SrZrO3 [Cmcm], at 2.5 GPa | PET-MAD-S 1.6 (machine-learned potential) | volume 13.7 Å³ per atom [lab value: SrZrO3 (Pnma) at ambient pressure: volume = 13.79 Å³/atom (diffraction)]
Sr4GeSeI2 [P2/m] | r2SCAN+D3(BJ) | volume 35.9 Å³ per atom
Cd2Hg3Se2TeS2 [Pm], under 3 GPa | Stillinger-Weber (force field) | volume 26.4 Å³ per atom
WCrSi3C5 [P3m1] | DFT (PBEsol) | volume 10.9 Å³ per atom
Ge6Se5Te [C2/m], under uniaxial strain of +3% in the [100] direction | r2SCAN meta-GGA (remark: doubtful: the cells may differ in a second way, such as a distortion that only some of them made, so their differences needn't come from the stated change) | volume 23.6 Å³ per atom
Ba2YInAg2S2Se4 [C2/m], -0.75% uniaxial strain along [100] | MACE-MPA-0 (machine-learned potential) | volume 26.3 Å³ per atom
silver copper sulfide [Pnma] | MACE-MPA-0 (machine-learned potential) (remark: doubtful: it relaxed to a cell whose proportions differ from the given one's by over 8%) | volume 19.6 Å³ per atom [lab value: AgCuS (Pmc21): volume = 17.58 Å³/atom (13 K, diffraction)]
La5InSe4 [I4/m], under uniaxial strain of +1% in the [110] direction | r2SCAN meta-GGA | volume 30.1 Å³ per atom
Bi2OS2 [P4/nmm], under 2 GPa | rev-vdW-DF2 | volume 21.3 Å³ per atom
carbon tetrafluoride [Cmc21], under 1 GPa | r2SCAN+D3(BJ) | volume 11.4 Å³ per atom [lab value: CF4 (C2/c) at ambient pressure: volume = 13.28 Å³/atom (diffraction)]
Cr3Si-type trimolybdenum silicide | LAK | volume 15.1 Å³ per atom [lab value: volume = 14.61 Å³/atom (diffraction)]
ZrSi3C2Ge2 [P-4m2] | PET-MAD-S 1.6 (machine-learned potential) | volume 15.1 Å³ per atom
InGaB2P4 [P1] | HSE06 hybrid DFT | volume 16.6 Å³ per atom
Hf2Co3Fe [R-3m] | SevenNet-l3i5 (machine-learned potential) | volume 13.8 Å³ per atom
CIN [R3m] | r2SCAN+D3(BJ) | volume 25.7 Å³ per atom
S [C2/c], -0.75% biaxial strain in the (100) plane | HSE06+D3 | volume 27.8 Å³ per atom [lab value: unstrained S (Fddd): volume = 25.32 Å³/atom (diffraction)]
HfZr2NiSi4 [Pm], -0.75% equibiaxial strain in (010) | DFT (PBEsol) | volume 16.0 Å³ per atom
HfZrTi2C2N2 [C2/m] | DFT (PBEsol) | volume 10.9 Å³ per atom
Ag [Fm-3m], +0.75% biaxial strain in the (111) plane | MACE-MPA-0 (machine-learned potential) | volume 18.2 Å³ per atom [lab value: unstrained Ag (Fm-3m): volume = 16.87 Å³/atom (diffraction)]
IrRhSi2 [P21/m], +1% equibiaxial strain in (010) | r2SCAN meta-GGA | volume 14.0 Å³ per atom
LaPd2Al2 [P4/nmm], +1% biaxial strain in the (001) plane | HSE06 hybrid DFT | volume 19.9 Å³ per atom
CoCu2Al4 [R-3m] | EAM (force field) (remark: doubtful: it relaxed to a cell whose proportions differ from the given one's by over 8%) | volume 14.5 Å³ per atom
YbPd2Pt [P4/mmm], -0.8% equibiaxial strain in (001) | SCAN+rVV10 | volume 15.7 Å³ per atom
Pd5Ag2Cu2Sn3 [Imm2], +2.4% uniaxial strain along [001] | PET-OMat-S (machine-learned potential) | volume 16.9 Å³ per atom
Pd2PtCd2O8 [C2/m] | DFT (PBEsol) | volume 12.5 Å³ per atom
sodium selenate [Cmcm], under uniaxial strain of +1.5% in the [010] direction | PET-OMat-S (machine-learned potential) | volume 14.7 Å³ per atom [lab value: unstrained Na2SeO4 (Fddd): volume = 13.94 Å³/atom (diffraction)]
K2ZrTaO6 [Fm-3m] | DFT (PBEsol) | volume 13.6 Å³ per atom
CsNa2SbSe4 [I-42m] | HSE06 hybrid DFT | volume 34.4 Å³ per atom
body-centered cubic lead, under uniaxial strain of +0.5% in the [001] direction | DFT (PBEsol) | volume 29.7 Å³ per atom [lab value: unstrained Pb (Fm-3m): volume = 30.33 Å³/atom (diffraction)]
CCl3F3Si [C2/m], at 6 GPa | optB88-vdW | volume 16.0 Å³ per atom [lab value: CCl3F3Si (C2/m) at ambient pressure: volume = 21.24 Å³/atom (diffraction)]
Ni3Sn [Pmmn] | DFT (PBEsol) | volume 12.4 Å³ per atom [lab value: Ni3Sn (Fm-3m): volume = 13.37 Å³/atom (diffraction)]
NaAuTe2 [C2/m], +2% biaxial strain in the (001) plane | SOGGA | volume 31.4 Å³ per atom